- double perovskite Sr2YRuO6: HSE06 largest atomic moment 1.67 μB, magnetisation 0.00 T, lead of parallel spins over the best other order -23 meV per magnetic atom [measured: ordered moment = 1.85 μB (for Ru, at a low temperature)]
- RbPrO2 (rubidium praseodymium oxide) (space group Cmcm): r2SCAN formation energy -2.59 eV per atom
- RbFeVS4 (rubidium iron vanadium sulfide) (space group I-4): r2SCAN formation energy -1.02 eV per atom
- NiMnF4 (space group Cmmm): r2SCAN+U formation energy -2.62 eV per atom
- B7PO12 (space group P1): PBE formation energy -2.27 eV per atom
- RbCr2H6F (space group Cmc2_1): r2SCAN volume 14.1 Å³ per atom
- Li3CuBe2Se4 (lithium copper beryllium selenide) (space group I-42m): r2SCANh theoretical least direct gap 2.79 eV, density 4.14 g/cm³
- K2TaCl6 (potassium tantalum chloride) (space group P2_1/c): r2SCAN+rVV10 theoretical least direct gap 0.43 eV
- V2Al intermetallic (space group Immm): r2SCAN theoretical band gap 0.00 eV
- Cs2AuCrCl6 (cesium gold chromium chloride) (space group I4/mmm): r2SCAN+U volume 28.1 Å³ per atom
- K2Mg3SiP4 (space group C222): LAK formation energy -0.68 eV per atom
- CaFeN (calcium iron nitride) (space group P4_2/mmc): r2SCAN density 3.89 g/cm³, energy above competing phases 39 meV/atom, cohesive energy 4.55 eV/atom, states at Fermi level 0.01 per eV per atom
- BiCu2O4 (bismuth copper oxide) (space group I4_1/a): PBE density 7.90 g/cm³, energy above competing phases -23 meV/atom, cohesive energy 3.94 eV/atom, states at Fermi level 0.53 per eV per atom
- zinc blende AlSb: diffusion Monte Carlo on cohesion (with LDA's fixed nodes) cohesive energy by diffusion Monte Carlo 3.35 eV per atom [measured: cohesive energy = 3.6 eV per atom (enthalpy of atomisation)]
- Ca3Mn3SnGe2 (calcium manganese tin germanide) (space group Cmme): r2SCAN+rVV10 density 4.53 g/cm³, energy above competing phases 10 meV/atom, cohesive energy 3.77 eV/atom
- AgAuS (silver gold sulfide) (space group Pbcm): PBEsol formation energy -0.04 eV per atom